* Cu<sub>3</sub>S<sub>2</sub>Se [P3m1]: PET-MAD-S 1.6 (machine-learned potential) volume 18 Å³ per atom
* ordered AlAs<sub>0.5</sub>Sb<sub>0.5</sub> [P-4m2], biaxially strained by +1% in the (001) plane: MACE-MPA-0 (machine-learned potential) volume 27 Å³ per atom
* indium monosulfide [C2/m]: revPBE+D3(BJ) volume 22 Å³ per atom [experimental value: InS (Pnnm): volume 23.29 Å³/atom (diffraction)]
* BaFe<sub>2</sub>O<sub>6</sub>Sn [R3]: SevenNet-0 (machine-learned potential) volume 13 Å³ per atom
* BeCd2S2Se [P3m1]: PET-OMat-S (machine-learned potential) volume 23 Å³ per atom
* cubic strontium hafnate: PBE volume 14 Å³ per atom
* MoNi [P4/mmm]: MACE-MPA-0 (machine-learned potential) volume 13 Å³ per atom
* Ca2TiGeN4 [I-4], -2% uniaxial strain along [100]: PET-OMAD-S+D3(BJ) (machine-learned potential) volume 13 Å³ per atom
* CaCr<sub>2</sub>O<sub>6</sub>Si [C2]: PBE+U volume 12 Å³ per atom
* Na2TaNbO6 [P4/mmm]: r²SCAN volume 12 Å³ per atom
* wurtzite aluminum nitride [P6<sub>3</sub>mc], biaxially strained by -0.5% in the (0001) plane: PET-MAD-S 1.6 (machine-learned potential) volume 10 Å³ per atom [experimental value: unstrained AlN (P63mc): volume 10.43 Å³/atom (diffraction)]
* cubic magnesium stannide: r²SCAN volume 26 Å³ per atom [experimental value: volume 25.80 Å³/atom (diffraction)]
* ordered Sn<sub>0.5</sub>Ge<sub>0.5</sub>O<sub>2</sub> [I-4m2]: r²SCAN volume 12 Å³ per atom
* gallium antimonide [I-4m2], [110] axis strained uniaxially by -1.5%: RPBE volume 25 Å³ per atom
* Zr5CN4 [C2/m], +2% biaxial strain in the (100) plane: PBEsol volume 12 Å³ per atom
* cubic double perovskite strontium magnesium tungstate, biaxially strained by +2.4% in the (001) plane: r²SCAN volume 13 Å³ per atom